First-principles data

* Sr₂HfTiO₆ (#123), +1.5% biaxial strain in the (001) plane: DFT-PBEsol cell parameter a 5.728 Å, c 3.995 Å, crystallographic density Dx 6.303 g/cc, average nearest-neighbor distance 2.153 Å, minimum first-shell coordination distance d_min of Sr 2.845 Å, largest Sr–ligand distance in the first coordination shell 2.864 Å
* In₂GaAlO₆ (#187), -0.75% biaxial strain in the (0001) plane: DFT-PBE cell parameter a 3.304 Å, c 12.20 Å, crystallographic density Dx 6.079 g/cc, average nearest-neighbor distance 1.983 Å, minimum first-shell coordination distance d_min of Ga 1.907 Å, largest Ga–ligand distance in the first coordination shell 2.009 Å
* K₂CdHgF₆ (#123), at 4.5 GPa: DFT-PBEsol cell parameter a 4.365 Å, c 8.758 Å, crystallographic density Dx 5.026 g/cc, average nearest-neighbor distance 2.343 Å, average F-site bond length (2 nearest neighbors) 2.185 Å
* ordered Sn₀.₂₅Si₀.₇₅ (#160), -1.5% uniaxial strain along [0001]: DFT-PBEsol cell parameter a 4.046 Å, c 19.56 Å, crystallographic density Dx 3.646 g/cc, average nearest-neighbor distance 2.400 Å, minimum first-shell coordination distance d_min of Si 2.325 Å, largest Si–ligand distance in the first coordination shell 2.573 Å
* Hf₅ZrN₆ (#187), -3% biaxial strain in the (0001) plane: DFT-r2SCAN cell parameter a 3.048 Å, c 16.52 Å, crystallographic density Dx 13.34 g/cc, average nearest-neighbor distance 2.227 Å, minimum first-shell coordination distance d_min of N 2.217 Å, largest N–ligand distance in the first coordination shell 2.264 Å
* Hf₂VCN₂ (#71), -2.4% biaxial strain in the (001) plane: DFT-PBE (remark: doubtful) cell parameter a 3.115 Å, length of lattice vector b 4.285 Å, c 9.678 Å, crystallographic density Dx 11.52 g/cc, average nearest-neighbor distance 2.143 Å, minimum first-shell coordination distance d_min of N 2.143 Å
* M'-YTaO4 (P2/c), -0.8% biaxial strain in the (001) plane: DFT-PBE cell parameter a 5.107 Å, length of lattice vector b 5.495 Å, c 5.363 Å, crystallographic density Dx 7.414 g/cc, average nearest-neighbor distance 1.988 Å, minimum first-shell coordination distance d_min of O 1.882 Å; vs measured: YTaO4 (M' monoclinic, P2/c): density = 7.55 g/cm³ (lightly doped phosphor); YTaO4 (P2/c): a = 5.108 Å (powder XRD, on the paper's own axes)
* In₄PAs₂Sb (#6): DFT-PBE cell parameter a 7.650 Å, length of lattice vector b 4.413 Å, c 7.659 Å, crystallographic density Dx 5.191 g/cc, average nearest-neighbor distance 2.662 Å, lattice parameter β (conventional cell) 109.5 deg
* B₆AsSb₅ (#156): DFT (LDA) cell parameter a 3.632 Å, c 17.79 Å, crystallographic density Dx 6.117 g/cc, average nearest-neighbor distance 2.199 Å
* Mg₂TiGeO₆ (#146), -3% biaxial strain in the (0001) plane: DFT (LDA) cell parameter a 4.824 Å, c 13.91 Å, crystallographic density Dx 4.710 g/cc, average nearest-neighbor distance 1.863 Å, minimum first-shell coordination distance d_min of Mg 1.976 Å, largest Mg–ligand distance in the first coordination shell 2.117 Å
* AuCu2Sn3 (P-3m1): DFT-PBEsol cell parameter a 4.187 Å, c 15.53 Å, crystallographic density Dx 9.582 g/cc, average nearest-neighbor distance 2.630 Å
* Sn2SbS2I3 (Cmc21): rev-vdW-DF2 cell parameter a 4.296 Å, length of lattice vector b 14.39 Å, c 16.54 Å, crystallographic density Dx 5.224 g/cc, average nearest-neighbor distance 2.782 Å; vs measured: Sn2SbS2I3 (orthorhombic, Cmcm): density = 5.44 g/cm³ (calculated from X-ray cell)